According to HSE, monoclinic titanium diphosphate (P2₁, monoclinic) has a calculated electronic band gap of 4.6 eV.

As measured, CdTe0.8Se0.2 (alloy, F-43m) has a band gap of 1.43 eV (photoluminescence). According to HSE, trigonal ordered CdTe₀.₈Se₀.₂ (P3m1, trigonal) has a calculated electronic band gap of 1.2 eV.

At the HSE level, rhombohedral zinc tin antimonide (ZnSn₃Sb₄) (R3m, rhombohedral) shows a calculated electronic band gap of 0.0 eV.

At the HSE level, MnTa2O6 (P42/mnm) shows a calculated electronic band gap of 3.2 eV.

At the HSE level, monoclinic potassium lithium uranium sulfide (K₂Li₂US₄) (C2/m, monoclinic) shows a calculated electronic band gap of 2.7 eV.

At the r²SCAN level, monoclinic rubidium iridium oxide (RbIrO₄) (C2/c, monoclinic) shows a calculated electronic band gap of 0.8 eV.

According to r2SCAN+U, cubic lanthanum cobalt manganese oxide (La₈CoMn₇O₂₄) (Pm-3m, cubic) has a calculated electronic band gap of 0.0 eV.

At the HSE level, C13H20O4 (C2) shows a calculated electronic band gap of 6.6 eV.

At the HSE level, BaBeSiO4 (Cm) shows a calculated electronic band gap of 6.3 eV.

According to r2SCAN+rVV10, triclinic C₂₆H₂₀B₂F₈N₈Pd (P-1, triclinic) has a calculated electronic band gap of 2.9 eV.

At the r²SCAN level, orthorhombic barium calcium nickel germanide (BaCaNi₃Ge₂) (Pmma, orthorhombic) shows a calculated electronic band gap of 0.0 eV.

At the HSE level, triclinic copper platinum bromide (Cu₂PtBr₅) (P1, triclinic) shows a calculated electronic band gap of 0.8 eV.

According to HSE, orthorhombic nickel aluminum silicide (NiAl₂Si₂) (Immm, orthorhombic) has a calculated electronic band gap of 0.0 eV.

According to HSE, huntite-type yttrium chromium borate has a calculated electronic band gap of 4.8 eV.

At the HSE level, triclinic strontium silver scandium fluoride (SrAg₂ScF₈) (P-1, triclinic) shows a calculated electronic band gap of 0.6 eV.

According to HSE, monoclinic C₆H₁₈I₂N₂ (P2₁/c, monoclinic) has a calculated electronic band gap of 5.5 eV.

According to HSE, orthorhombic ordered Hg₀.₅Zn₀.₅Se (Pnma, orthorhombic) has a calculated electronic band gap of 1.2 eV.

At the HSE level, LaCmS3 (Pnma) shows a calculated electronic band gap of 1.6 eV.

At the HSE level, YAg2CuF8 (P-1) shows a calculated electronic band gap of 0.0 eV.

According to r2SCAN+rVV10, MnN2S2 (P-1) has a calculated electronic band gap of 0.7 eV.

According to HSE, BaPb2S3 (Immm) has a calculated electronic band gap of 2.2 eV.

According to HSE, monoclinic Ca₇Si₃N₂ (P2/m, monoclinic) has a calculated electronic band gap of 0.0 eV.

According to HSE, tetragonal Eu₂ZnSi₂O₇ (P-42₁m, tetragonal) has a calculated electronic band gap of 2.1 eV.

According to HSE, monoclinic CaCuSbSe₃ (P2₁/m, monoclinic) has a calculated electronic band gap of 1.4 eV.